Simulation summary

At the r2SCAN+rVV10 level, Al₂Au₂TeSe₃ in C2 shows a volume per atom of 25 A^3/atom.

According to PBE0, VTa₈Zn₇O₂₈ in P1 has a volume per atom of 13 A^3/atom.

At the r2SCAN+rVV10 level, CrTe₅ in P2/m shows a volume per atom of 29 A^3/atom.

According to r2SCAN+rVV10, Sc2Te3 in R-3m has a volume per atom of 30 A^3/atom. Experimentally, Sc2Te3 (Fddd) has a volume of 29.41 Å³/atom (298 K, diffraction).